Calculated properties

La3MnSi5 (Fdd2) by r2SCAN => largest atomic moment 3.47 μB, magnetisation 0.22 T, size of the spin polarisation at Fermi level 27 %, lead of parallel spins over the best other order 17 meV per magnetic atom
TiTa(PO4)3 (R3c) by r2SCANh => calculated band gap 4.42 eV
hexagonal NiSb by r2SCAN => density 8.75 g/cm³, energy above competing phases -76 meV/atom, cohesive energy 3.85 eV/atom, states at Fermi level 0.43 per eV per atom; vs experiment: density 8.74 g/cm³ (hexagonal, 298 K)
Ta2RuPtAlSb (R3m) by r2SCAN => net magnetic moment 0.00 μB/atom
Th2CBi2 (R-3m) by r2SCAN+rVV10 => volume 28.0 Å³/atom
K3Na2In4I9 (Immm), interstitial hydrogen (H_{i}) by r2SCAN+rVV10, against HSE06's band edges => defect's deepest level, from the nearer band edge 0.87 eV, defect's donor level, below the conduction-band bottom 0.87 eV, formation energy of interstitial H⁺ at the valence-band top 0.86 eV
Zn2OH(OH) (Pmn21) by r2SCAN => bulk modulus 84 GPa
Zr3NbO(110) (Pm-3m) by r2SCAN => surface energy 1.93 J/m2
LaPd6ThS8 (Pm-3) by PBEsol => bulk modulus 120 GPa
Gd8RuTa7O32 (C2) by r2SCAN => formation energy -3.35 eV/atom
RePt2 (P-3m1) by r2SCAN+rVV10 => formation energy -0.07 eV/atom
InSb3O6(PO4)2 (P1) by r2SCAN+rVV10 => formation energy -1.84 eV/atom
V5NiRh2 (P-4m2) by r2SCAN => largest atomic moment 0.67 μB, magnetisation 0.24 T, size of the spin polarisation at Fermi level 22 %, lead of parallel spins over the best other order 23.9 meV per magnetic atom
MnAl2SnN4 (I-4) by HSE06 => calculated band gap 2.15 eV
ilmenite-type MgSnO3 (R-3) by r2SCAN => net magnetic moment 0.00 μB/atom
Nb16Co15Ge16 (Pmm2) by r2SCAN => net magnetic moment 0.00 μB/atom
Na2SiP2 (Ibam) by HSE06 => volume 21.9 Å³/atom
Sc2Mg7Sn (P4/mmm) by BEEF-vdW => formation energy -0.12 eV/atom
LaAlSi2 (P-3m1) by r2SCAN => net magnetic moment 0.00 μB/atom
Zr4Ni7Si8 (P-42m), interstitial He by PBEsol => binding energy of one added He atom -2.41 eV, volume that one added He atom takes up 5.8 Å³, change of the cell's net moment with one He atom added 0.00 μB
Ba2Si3O8 (P21/c) by r2SCAN => volume 16.1 Å³/atom; vs experiment: volume 15.64 Å³/atom (diffraction)
CsC8 (Fddd) by r2SCAN => net magnetic moment 0.00 μB/atom
Ga2O3 (C2/m) by G0W0 from r2SCAN => calculated band gap by G0W0 3.43 eV; vs experiment: Ga2O3 (monoclinic, C2/m): band gap 4.9 eV
CoNbO4 (I41md) by r2SCAN => bulk modulus 238 GPa
TaRh (Pmma) by r2SCAN => calculated band gap 0.00 eV; vs experiment: TaRh (phase not stated): band gap 0 eV (a metal, no gap)
Hf7B10N2 (P-6m2), (10-17) surface by PBEsol => surface energy 3.03 J/m2
BAs3O6 (P-1) by HSE06 => calculated least direct gap 5.46 eV, density 2.88 g/cm³
Ba35GdGe16O4 (Pm) by r2SCAN (remark: the magnetic order is undecided) => largest atomic moment 6.85 μB, magnetisation 0.05 T, size of the spin polarisation at Fermi level 85 %, lead of parallel spins over the best other order 2 meV per magnetic atom
FeW4(N3)23NBr (P1) by r2SCAN+rVV10 => volume 14.8 Å³/atom
Li6Zn6SbO4(AsO4)5 (P1) by DD-r2SCANH with spin-orbit coupling => calculated band gap 6.83 eV
BaTa16Re6As4 (P4/mmm) by r2SCAN+rVV10 => formation energy -0.48 eV/atom
Co5(TeO6)(TeO3)2 (P3) by r2SCAN+U+rVV10 => formation energy -1.22 eV/atom